K3LiO2 (space group Pn-3m) | DSH | calculated bandgap: 4.6 eV
RbNaNb2O6 (space group Pm, no. 6), on the lattice of KNaNb2O6 | TPSSh | calculated bandgap: 2.9 eV
hexagonal cadmium selenide | GW (G₀W₀@PBE) | calculated bandgap: 1.2 eV; vs measured: band gap = 1.8 eV (hexagonal)
LT-TiPtGe, +1.5% uniaxial strain along [110] | GW (G₀W₀@HSE06) | calculated bandgap: 1.4 eV
Zr6Sn2O (space group P-3m1) | HSE06 | calculated bandgap: 0.0 eV
delta′-dititanium nitride (space group I41/amd, no. 141) | r2SCAN | calculated bandgap: 0.0 eV
hafnia (HfO2) (space group C2/m, no. 12) | HSE06 | calculated bandgap: 6.6 eV; vs measured: HfO2 (amorphous): band gap = 5.7 eV (electron energy loss spectroscopy)
ScTlSe2 (space group P63/mmc), on the lattice of YTlSe2 | DD-RSH-CAM | calculated bandgap: 1.5 eV
NbCo3Al2 (space group P4/mmm, no. 123), at 20 GPa | HSEsol | calculated bandgap: 0.0 eV
BaAl2S2Se2 (space group Cccm, no. 66) | PBEsol0 | calculated bandgap: 5.0 eV
4H hexagonal elemental silver, -2.4% uniaxial strain along [11-20] | HSE06 | calculated bandgap: 0.0 eV; vs measured: unstrained Ag (Fm-3m): band gap = 0 eV (a metal, no gap)
LuSeF (space group Cmcm, no. 63) | B1WC | calculated bandgap: 3.4 eV
yttrium oxytelluride (Y2O2Te) (space group I4/mmm, no. 139), +0.8% biaxial strain in the (110) plane | WC | calculated bandgap: 1.0 eV
V2W2CN3 (space group Pmm2, no. 25) | HSE03 | calculated bandgap: 0.0 eV
delta-Pd2Al3 (space group P-3m1), +1% biaxial strain in the (11-20) plane | PBEsol | calculated bandgap: 0.0 eV
Cd2Zn2SeS3 (space group C2) | PBEsol | calculated bandgap: 1.2 eV
NaTaF6 (space group P42/mcm) | HISS+SOC | calculated bandgap: 9.4 eV
TiNbSe4 (space group P2/m, no. 10), +1% biaxial strain in the (001) plane | HSE06+D3(BJ) | calculated bandgap: 0.0 eV
SrRhNi (space group Imma, no. 74), on the lattice of CaRhNi | HSE06 | calculated bandgap: 0.0 eV
FePtNi (space group I4mm, no. 107), +2.4% biaxial strain in the (110) plane, other dimensions held | PBEsol | calculated bandgap: 0.0 eV
ScIn3O6 (space group P-6m2, no. 187) | rSCAN | calculated bandgap: 1.9 eV
Ta2VPt (space group P4/mmm, no. 123) | OFR2 | calculated bandgap: 0.0 eV
KHF (space group C2/m, no. 12) | HSE06 | calculated bandgap: 8.1 eV
ordered Sn0.6Si0.2Ge0.2 (space group R3m, no. 160) | optB88-vdW | calculated bandgap: 0.0 eV
Sr3CaLi2 (space group P4/mmm) | HSE06 | calculated bandgap: 0.0 eV
Cs2PuCl6 (space group P-3m1), +0.8% biaxial strain in the (11-20) plane | HSE06 | calculated bandgap: 3.0 eV
CoAsO4 (space group C2/m), at 6 GPa | LDA | calculated bandgap: 1.0 eV
Cs2BaCaZnSe4 (space group Cm), +1% biaxial strain in the (010) plane | PBEsol+D3 | calculated bandgap: 1.7 eV
ordered Mg0.6Zn0.4Te (space group I-4m2, no. 119), on the lattice of Cd3Zn2Te5 | B1WC | calculated bandgap: 2.4 eV
Ge3Si (space group P3m1), +2% biaxial strain in the (0001) plane | SCAN | calculated bandgap: 0.0 eV
Pb4Zr3O10 (space group I4/mmm, no. 139) | WC | calculated bandgap: 2.1 eV
K5CuSb2 (space group R-3m, no. 166) | GW (G₀W₀@PBE) | calculated bandgap: 1.5 eV